DFT results

ordered Sb2Se0.5Te2.5 [C2/m, #12] | SevenNet-0+D3(BJ) (machine-learned potential) | E_form -0.2 eV/atom
PdAgNb4 [Cmmm, #65] | rev-vdW-DF2 (remark: doubtful: it includes the strain energy of another functional's geometry) | mixing energy relative to Nb2Pd and Nb2Ag in the Fmmm structure -2.511 meV atom⁻¹
PtCaGeSi2 [I4mm, #107] | PET-OMat-S (machine-learned potential) | C44 33.96 GPa | VRH Poisson's ratio 0.360 | polycrystalline P-wave velocity 4.499 km/s | isotropic aggregate VS 2.105 km/s | elastic-constant Debye temperature TD 265.3 K
BaTaNO2 [P4mm] | SevenNet-l3i5 (machine-learned potential) (remark: without LO-TO splitting) | top zone-centre optical mode 664 cm^-1
PbPtS2Se [C2/m, #12] | rVV10 (remark: without LO-TO splitting) | top zone-centre optical mode 305 cm^-1
Ga2ScLa [Fm-3m, #225] | PET-OMAD-S (machine-learned potential) (remark: without LO-TO splitting) | top zone-centre optical mode 161 cm^-1
CuTi2Ge [P4/mmm, #123] | HSE06 | cell volume per atom 15 Å³/atom
Al3Zr2Hf2 [P6/mmm, #191] | PBEsol | bulk resistivity at room temperature 28 uOhm cm
Ru3Ti2Ta [P4/mmm, #123] | HSE06 | lowest optical-branch frequency at the BZ center (negative for an imaginary mode) 101.7 cm^-1
W3MoS5Se3 [P3m1], +0.8% uniaxial strain along [11-20] | r2SCAN+D3(BJ) | mean transverse strain ε_trans -0.147 %
Hg3BeS4 [I-42m, #121] | HSE06 (remark: without LO-TO splitting) | top zone-centre optical mode 494 cm^-1
InTe (indium monotelluride) [Fm-3m, #225], (111) biaxial strain, ε = +2.4% | r2SCAN | calculated band gap Eg 0.0 eV; vs measured: unstrained InTe (tetragonal TlSe-type, I4/mcm): band gap = 0.4 eV (77 K, scanning tunnelling spectroscopy)